First-principles data

Ge2SeS(0 0 1) [Pmc21] by r2SCAN+rVV10 (remark: from the mean of two unlike faces) => semilocal EA 3.72 eV, depth of the valence band maximum below the vacuum level in semilocal DFT 4.97 eV [expt.: Ge2SeS (alloy, Pnma): ionisation energy = 5.6 eV (XPS)]
Hg2Nb2O7(1 1 0) [Fd-3m] by r2SCAN+rVV10 (remark: a learned potential puts a cut that couldn't be used 0.56 J/m² lower; the crystal distorts in a learned potential) => semilocal EA 4.33 eV, depth of the valence band maximum below the vacuum level in semilocal DFT 5.37 eV
MgSbO2Cl(1 0 0) [P21/m] by r2SCAN+rVV10 => semilocal EA 4.14 eV, depth of the valence band maximum below the vacuum level in semilocal DFT 7.78 eV
NaGe2N3 [Cmc21], (110) surface by r2SCAN+rVV10 => semilocal EA 1.97 eV, depth of the valence band maximum below the vacuum level in semilocal DFT 5.07 eV
Pr3Si6N11(1 1 1) [P4bm] by r2SCAN+rVV10 (remark: from the mean of two faces 1.3 eV apart; 4f levels left out) => semilocal EA 1.84 eV, depth of the valence band maximum below the vacuum level in semilocal DFT 5.16 eV
monoclinic samarium sesquioxide(2 0 -1) by r²SCAN (remark: 4f levels left out) => semilocal EA 1.95 eV, depth of the valence band maximum below the vacuum level in semilocal DFT 6.23 eV
GaAlSb2(11-20) [R3m] by r²SCAN => semilocal EA 4.18 eV, depth of the valence band maximum below the vacuum level in semilocal DFT 4.85 eV
aragonite-type strontium carbonate(1 0 1) by r2SCAN+rVV10 (remark: about 0.5 eV more on a face of like energy) => semilocal EA 0.81 eV, depth of the valence band maximum below the vacuum level in semilocal DFT 5.90 eV